Simulation summary

When Hf2GaSb3 (space group P-4m2) is calculated with a learned potential, at 300 K with vibrations, on a structure that the potential relaxed and DFT didn't, the finite-temperature volume V at room temperature (MLIP, vibrations included) is 22.00 Å³ per atom.
When Co3RhIrPt (space group R3) is calculated with DFT-r2SCAN, the largest atom-resolved magnetic moment is 2.17 μ_B, the magnetisation μ_0M is 1.16 T, the absolute spin polarisation at the Fermi level is 53 % and the energetic preference for ferromagnetism over the lowest-lying alternative ordering is 133.5 meV per magnetic atom.
We ran r2SCAN+rVV10 on FeCN3H6S2 (space group P21/c) and found that its shear modulus G is 8 GPa and its Young's modulus E is 20 GPa.
We ran DFT-r2SCAN on MgVCrCuZnSn (space group R-3m) and found that its theoretical density is 6.29 g/cc, its formation energy with respect to competing phases is 85 meV/atom, its E_coh is 3.15 eV per atom and its density of states at the Fermi level is 0.40 per eV per atom.
We ran r2SCAN+rVV10 on Ga2RuO5(O2) (space group P1) and found that its largest atom-resolved magnetic moment is 0.67 μ_B, its magnetisation μ_0M is 0.00 T and its absolute spin polarisation at the Fermi level is 0.00 %.
We ran r2SCAN+rVV10 on MgIrAs2Se6 (space group P21/m) and found that its cell volume per atom is 22 Å³ per atom.
We ran DFT-r2SCAN on LuRhO3 perovskite and found that its ΔH_f is -2.4 eV per atom. Experimentally, LuRhO3 (Pnma) has a formation enthalpy of -1180 kJ/mol (at 298 K, by a solid-electrolyte electrochemical cell).
When Sr2CaH6 (space group Pnma) is calculated with DFT-r2SCAN, the computed E_g (direct) is 4.16 eV.
When Zr2Sb2O7 (space group Cc) is calculated with DFT-r2SCAN, the computed band gap is 3.3 eV.
When GaBAs2 (space group I-42d) is calculated with DFT-r2SCAN, the shear modulus G is 78 GPa and the Young's modulus E is 185 GPa.
When GdInO2 (space group P3m1) is calculated with DFT-r2SCAN, the cell volume per atom is 17 Å³ per atom.
We ran DFT-r2SCAN on the (001) surface of BaBi2O5 (space group Cmcm) and found that its specific surface energy is 0.6 J/m².
When LiAlHO (space group P-3m1) is calculated with r2SCAN+rVV10, the theoretical density is 2.42 g/cc, the formation energy with respect to competing phases is 46 meV/atom, the E_coh is 4.25 eV per atom and the density of states at the Fermi level is 0.00 per eV per atom.
When Fe2ScSbS5 (space group P-1) is calculated with r2SCAN+rVV10, the cell volume per atom is 22 Å³ per atom.
When SrFeVO5 (space group C2/c) is calculated with r2SCAN+U, the bulk modulus is 102 GPa.
We ran DFT-r2SCAN on a CaYMnZrO6(2 0 -1) slab (space group Cc) and found that its specific surface energy is 1.3 J/m².
When Ti2V9O12 (space group C2) is calculated with r2SCAN+U, the bulk modulus is 162 GPa.
We ran DFT-r2SCAN on a Ti2Cr2AlC3 MAX phase(10-10) slab and found that its specific surface energy is 2.0 J/m².
We ran r2SCAN+U on Ti3O5 (space group C2/c) and found that its net magnetic moment μ is 0.0 μB per atom.
We ran DFT-r2SCAN on CsHgBi (space group P21/m) and found that its cell volume per atom is 47 Å³ per atom.
When Nb2VSe9 (space group P21/m) is calculated with r2SCAN+rVV10, the ΔH_f is -0.7 eV per atom.
When Cu2Ta2Se5 (space group P2) is calculated with r2SCAN+rVV10, the net magnetic moment μ is 0.0 μB per atom.
When a LiAl2O4(1 0 0) slab (space group Fd-3m) is calculated with DFT-r2SCAN, the specific surface energy is 0.9 J/m².
When In2TeS5 (space group P-1) is calculated with HSE06+D3, the computed E_g (direct) is 2.12 eV and the theoretical density is 4.69 g/cc.